## MgGeO3 ilmenite
WC results
theoretical band gap: 3.88 eV
measured: MgGeO3 (Pbca): optical gap 5.68 eV (polycrystal, 295 K, diffuse reflectance)

## Be2CdZnSe2S2 (C2)
HSE06 results
theoretical band gap: 3.37 eV

## Pd7Ni (Fm-3m)
HISS results
theoretical band gap: 0.00 eV

## B4 ZnO, biaxially strained by -2.25% in the (10-10) plane, cell otherwise fixed
DD-r²SCANH results
theoretical band gap: 3.48 eV
measured: unstrained ZnO (P63mc): band gap 3.34 eV